Compound, Space group, Case, lab value, Functional, Remark, Result
orthorhombic Rh5Sn3, #65, -2.4% biaxial strain in the (001) plane, -, HLE17, -, density of states within about 0.2 eV of the Fermi energy 0.699 states/eV per atom
cubic IrNi7, #225, -, -, PBEsol+SOC, -, density of states within about 0.2 eV of the Fermi energy 1.777 states/eV per atom; maximum local spin moment 0.770 μ_B; maximum magnitude of the site-projected orbital moment 0.066 μ_B
rhombohedral ordered Rb0.75K0.25InBiH, #160, on the lattice of Rb3KIn4Sb4H4, -, HSE06, doubtful, hole effective mass m_h* harmonically averaged over directions 0.090 m0
TaW4Cr4, I4/mmm, at 12 GPa, -, r2SCAN, -, calculated band-gap energy 0.00 eV
Al3Se2S, Immm, -, -, r2SCAN, -, density of states within about 0.2 eV of the Fermi energy 0.387 states/eV per atom
monoclinic Fe10CoPd, #12, -, -, LDA, -, density of states within about 0.4 eV of the Fermi energy 0.849 states/eV per atom; degree of spin polarisation around E_F -21.91 %; maximum local spin moment 2.701 μ_B
Hf3TiTa4Si4, Amm2, -1% uniaxial strain along [010], -, r2SCAN, -, "density of states within about 0.4 eV of the Fermi energy 0.454 states/eV per atom; strain energy per atom 1.958 meV/atom; uniaxial stress (+ tensile, − compressive) -3.614 GPa"
monoclinic C2H5N3S3, #9, -, -, r2SCAN+D3(BJ), -, formation enthalpy -0.01 eV/atom
C4H12Cl2CoN20, P4nc, at 4 GPa, -, r2SCAN+rVV10, -, net magnetization 0.03 μB per atom
Fe6Co2MnNi, P4mm, -, -, MACE-MPA-0 (machine-learned potential), -, elastic tensor component C44 132.1 GPa; ν_VRH 0.291; longitudinal acoustic velocity (polycrystalline average) 5.819 km/s; polycrystalline shear wave velocity 3.161 km/s; Debye temperature from elastic constants 463.5 K
Fr2AsOF5, I4mm, -1.6% uniaxial strain along [110], -, MVS, doubtful, hole effective mass m_h* harmonically averaged over directions 3.317 m0
monoclinic CoPt2Ni8, #12, +1% biaxial strain in the (010) plane, -, vdW-DF-cx, -, density of states within about 0.4 eV of the Fermi energy 1.418 states/eV per atom; degree of spin polarisation around E_F -55.95 %; maximum local spin moment 1.791 μ_B
trigonal AlB7P6As2, #156, -, -, r2SCAN, -, formation enthalpy -0.28 eV/atom
C10H12N2, P21/c, at 1 GPa, -, PBEsol+D3(BJ), -, hole effective mass m_h* harmonically averaged over directions 1.758 m0
orthorhombic CePt, #63, +3.6% uniaxial strain along [100], "CePt (Cmcm): a = 3.884, b = 10.845, c = 4.516 Å (diffraction, on the paper's own axes)", PBEsol, -, lattice parameter along the a axis 3.925 Å; lattice constant b 10.89 Å; c 4.237 Å; mass density 12.30 g cm⁻³; mean nearest-neighbor separation 2.922 Å; shortest Pt nearest-neighbour distance 2.922 Å
orthorhombic Pd3S, #63, -2% biaxial strain in the (010) plane, -, WC, -, density of states within about 0.2 eV of the Fermi energy 0.363 states/eV per atom